Calculated properties

## BrF₃ (P2₁2₁2₁)
r2SCAN+rVV10 results
theoretical band gap: 3.05 eV

## NaScS₂ (R3̄m)
HSE results
theoretical band gap: 2.71 eV

## Na2CuSbBr6 (R3)
HSE results
theoretical band gap: 3.33 eV

## HoTiTaO6 (Pna21), start: r²SCAN
GW (G0W0@r2SCAN) results
remark: 4f levels left out
theoretical band gap: 5.23 eV

## NaGeNbO₅ (Cc)
GW (G0W0@r2SCAN) results
theoretical band gap: 5.42 eV

## Ba₄BeO₃Te₂ (P6₃/mmc)
DD-r2SCANH with spin-orbit coupling results
theoretical band gap: 3.82 eV

## Lu₂ZnSe₄ (Fd3̄m)
r2SCAN+rVV10 results
theoretical band gap: 0.61 eV

## As4Te5I2 (R-3m)
HSE results
theoretical band gap: 0.80 eV

## Ba₃WO₆ (P2₁/c)
HSE results
theoretical band gap: 4.30 eV

## LaPtSn3 (I4mm)
r²SCAN results
theoretical band gap: 0.00 eV

## BiSb₂ (P3̄m1)
r2SCAN+rVV10 results
theoretical band gap: 0.00 eV

## LiGeI₃ (R3̄)
optB86b-vdW results
theoretical band gap: 2.53 eV

## K2CuGaP2 (Pnma)
HSE results
theoretical band gap: 0.74 eV

## AgLuSe₂ (P3m1)
HSE results
theoretical band gap: 2.52 eV

## ilmenite AgSbO3 (R-3)
DD-r2SCANH with spin-orbit coupling results
theoretical band gap: 2.58 eV
experiment: optical gap = 2.5 eV (at room temperature, by spectroscopic ellipsometry, on a pressed pellet)

## B2 YbAg
GGA-PBE results
theoretical band gap: 0.00 eV